Computed values

compound, symmetry, theory, mean atomic volume [Å³ per atom], observed
Ba3Ca3AsP5, "R3, #146", DFT-r2SCAN, 29.5, -
Cd2SnGeAs4, "P-42m, #111", DFT-r2SCAN, 26.9, -
lanthanum nickel aluminum germanide La2NiAl4Ge2, "I4/mmm, #139", PET-OMat-S (machine-learned potential), 20.4, -
Sr3CaGe2O8, "Amm2, #38", MACE-MPA-0 (machine-learned potential), 13.1, -
gallium monosulfide, "Pnnm, #58", DFT-r2SCAN, 22.8, GaS (P63/mmc): volume = 21.57 Å³/atom (diffraction)
Ag2BaFeV2O8, "P-3m1, #164", DFT-PBEsol, 13.3, -
BaSrGa6AlIn, "Imm2, #44", DFT-PBEsol, 22.6, -
indium selenide In3Se, "R-3m, #166", PET-MAD-S 1.6 (machine-learned potential), 26.9, -
BeZn4Se3Te2, Imm2, DFT-r2SCAN, 23.8, -
Al3Ga5N4P4, P1, DFT-r2SCAN, 15.2, -
Ti3Ni4Ge2Sn2, Immm, SevenNet-l3i5 (machine-learned potential), 15.4, -
Ag6SiSO8, "I41/amd, #141", MACE-MPA-0 (machine-learned potential), 14.3, volume = 13.75 Å³/atom (diffraction)
Y-Ag-Al compound Y3Ag2Al, "P4/mmm, #123", DFT-PBEsol, 22.9, -
CdZn2O3, Cc, r²SCAN+D4, 13.0, -
Be2SnGeP4, "I-4, #82", PET-OMAD-S (machine-learned potential), 18.4, -
Ir-Pd compound Ir5Pd, "P4/mmm, #123", PET-OMat-S (machine-learned potential), 14.6, -
Al2PSb, "Fdd2, #43", DFT-r2SCAN, 24.6, -
YCr6Ge6, P6/mmm, DFT-r2SCAN, 14.2, -
cesium beryllium phosphide Cs4BeP2, "R-3m, #166", DFT-r2SCAN, 40.9, -
strontium thioaluminate, "Cccm, #66", vdW-DF2, 25.2, -
indium gallium selenide InGaSe2, "P3m1, #156", r²SCAN+D3(BJ), 26.9, -
Hf-Zr-Ni compound Hf3ZrNi6, "Cm, #8", PET-OMat-S (machine-learned potential), 15.1, -
Ti-V-In compound TiVIn, "I4mm, #107", DFT-HSE06, 17.7, -
gadolinium palladium silicide GdPd2Si, "Pnma, #62", SevenNet-0 (machine-learned potential), 18.2, -